At the DFT-PBEsol level, MgCr2TaO6 [R3] shows a mean density of states in a window of roughly ±0.2 eV centred on EF of 0.209 states/eV per atom, a spin polarization near the Fermi level of -78.00 % and a largest atomic spin magnetic moment of 2.402 μ_B.

At the DFT-HSE06 level, Ti2Ag [I4/mmm] shows a cell volume per atom of 17 Å^3/atom.

At the DFT-PBEsol level, Ca3MgTe4O16 [C2] shows a theoretical band gap of 1.7 eV.

According to DFT-HSE06, MgMnCuPt [F-43m] (remark: not the ground state) has a magnetic moment of 1.1 μB per atom.

According to DFT-r2SCAN, Fe3Pd4Si [I4/mmm] (remark: not the ground state; doubtful: the run may have ended in a false, metastable or unconverged electronic or spin state) has a mean density of states in a window of roughly ±0.4 eV centred on EF of 0.759 states/eV per atom.

At the DFT-PBEsol level, MgCdCoAs2O8 [P1] shows a theoretical band gap of 0.3 eV.

At the DFT-HSE06 level, Lu2Co2O3Se2 [I4/mmm] (remark: not the ground state) shows a largest atomic spin magnetic moment of 2.499 μ_B.

According to DFT-r2SCAN, pyrochlore Bi2Sn2O7 (+2% uniaxial deformation along [110]) has a cell volume per atom of 14 Å^3/atom.

According to MVS, Tl2SrZn2S4 [C2/m] has a direction-averaged hole mass mh (harmonic mean) of 0.478 mₑ.

At the DFT-PBEsol level, wurtz-stannite MgCu2SiSe4 (biaxial ε∥ = +3%, (010) plane) shows a cell volume per atom of 22 Å^3/atom. Experiment gives unstrained MgCu2SiSe4 (Pmn21) a volume of 21.98 Å³/atom (293 K, diffraction).

According to PET-OMat-S (machine-learned potential), Co2PtNi [P4/mmm] has an E_form of -0.1 eV per atom.

At the DFT (LDA) level, C4H9NSe3 [P212121] shows an electron effective mass of 1.79 mₑ.

According to rev-vdW-DF2, PbIn2O4 [R-3m] has an E_form of -1.4 eV per atom.

At the GLLB-SC level, Ga4P3Bi [I-42m] shows a direction-averaged hole mass mh (harmonic mean) of 0.149 mₑ.

At the DFT-HSE06 level, CaWO4 [I41/a] (+3% biaxial strain in the (100) plane) shows a theoretical band gap of 5.5 eV.

According to PET-OMAD-S (machine-learned potential), CsIn3 [I-4m2] (-1.5% uniaxial deformation along [001]) has an E_strained − E_unstrained of 1.011 meV atom⁻¹ and an axial stress under uniaxial loading (tensile positive) of -0.628 GPa.

At the HSEsol+SOC level, Nb2PtAl3 [R-3m] shows a cell volume per atom of 15 Å^3/atom.

At the PBEsol+DMFT level, VTi3S4Te4 [P3m1] shows a long-time d-shell moment in the paramagnet (maximum over sites) of 1.256 μ_B, a largest equal-time local magnetic moment of any d shell of 2.315 μ_B and a quasiparticle mass enhancement factor m*/mb of 1.894.

At the MACE-MPA-0 (machine-learned potential) level, LaAlTiO5 [C2/c] shows a minimum optical phonon frequency ω_min at the Γ point (imaginary modes negative) of 50.64 cm-1.

According to r2SCAN-L, Co2MnGa [P4/mmm] (P4/mmm starting geometry (form 1)) has a mean density of states in a window of roughly ±0.2 eV centred on EF of 0.739 states/eV per atom, an average band velocity magnitude at EF of 2.569 10⁵ m/s, a spin polarization near the Fermi level of 62.61 % and a largest atomic spin magnetic moment of 2.919 μ_B. Measurements on Co2MnGa (L21, Fm-3m) find an ordered moment of 3 μB (for Mn).

According to SevenNet-0 (machine-learned potential), W5Cr4 [I4/mmm] has an elastic constant C44 of 34.43 GPa, a Poisson's ratio (Hill) of 0.428, a vL (polycrystal) of 4.595 km s⁻¹, a S-wave velocity of the polycrystalline material of 1.625 km s⁻¹ and a Debye temperature (elastic) of 226.1 K.

At the SevenNet-l3i5 (machine-learned potential) level, Nb3W3Mo2 [Cmm2] (+2% uniaxial deformation along [100]) shows a cell volume per atom of 17 Å^3/atom.

At the BEEF-vdW level, Y4AlBi5 [I4/m] shows a mean density of states in a window of roughly ±0.2 eV centred on EF of 0.406 states/eV per atom.

According to MS2, Y4Hf3Zr3O18 [Cm] (under 7.5 GPa pressure) (remark: doubtful) has a direction-averaged hole mass mh (harmonic mean) of 1.285 mₑ.

At the SevenNet-l3i5 (machine-learned potential) level, TiTa2Al2 [P4/mbm] (lattice fixed to that of TiMo2Al2) (remark: doubtful: it relaxed to a cell whose proportions differ from the given one's by over 8%) shows an elastic constant C44 of 145.3 GPa, a Poisson's ratio (Hill) of 0.335, a vL (polycrystal) of 5.504 km s⁻¹, a S-wave velocity of the polycrystalline material of 2.744 km s⁻¹ and a Debye temperature (elastic) of 368.3 K.

At the r2SCAN+rVV10 level, FePtPdCu [F-43m] shows an E_form of -0.2 eV per atom.

At the WC level, ScTaMoIr [F-43m] shows a mean density of states in a window of roughly ±0.2 eV centred on EF of 0.955 states/eV per atom and an average band velocity magnitude at EF of 3.317 10⁵ m/s.

At the PET-OMat-S (machine-learned potential) level, Sn2Ta2O7 [C2/m] (biaxial ε∥ = +3%, (001) plane) shows a cell volume per atom of 15 Å^3/atom. Measurements on unstrained Sn2Ta2O7 (Fd-3m) find a volume of 13.04 Å³/atom (diffraction).

According to BEEF-vdW, NiAs-type PtSn (biaxial ε∥ = +1.5%, (11-20) plane) has a cell volume per atom of 22 Å^3/atom. Experimentally, unstrained PtSn (P63/mmc) has a volume of 19.91 Å³/atom (diffraction).

At the DFT-PBEsol level, NbPt [Pm-3m] (remark: doubtful: the cell is unstable against strain in DFT) shows an elastic constant C11 of 91.63 GPa, an elastic constant C12 of 308.7 GPa and an elastic constant C44 of 38.87 GPa.

At the DFT-r2SCAN level, Pb3Mg2Se5 [R-3m] (+2% biaxial strain in the (11-20) plane) shows a cell volume per atom of 26 Å^3/atom.

According to SevenNet-0 (machine-learned potential), MgSc2SnO6 [P-6m2] has an elastic constant C44 of 70.29 GPa, a Poisson's ratio (Hill) of 0.366, a vL (polycrystal) of 6.875 km s⁻¹, a S-wave velocity of the polycrystalline material of 3.156 km s⁻¹ and a Debye temperature (elastic) of 457.5 K.